| Crystal | Method | Theoretical energy gap [eV] | experiment |
|---|---|---|---|
| α-LiFeO2-type lithium indium oxide | HSE06@PBE | 3.13 | band gap 4.0 eV (tetragonal, powder, UV-vis diffuse reflectance) |